Calculated properties

ordered GaTe0.5Se0.5 in R3m, rhombohedral, -3.6% biaxial strain in the (0001) plane, other dimensions held by DFT-r2SCAN -> theoretical E_g^dir 1.501 eV [experiment: GaTe0.5Se0.5 (alloy, monoclinic, C2/m): band gap 1.8 eV (nanostructure, photoluminescence)]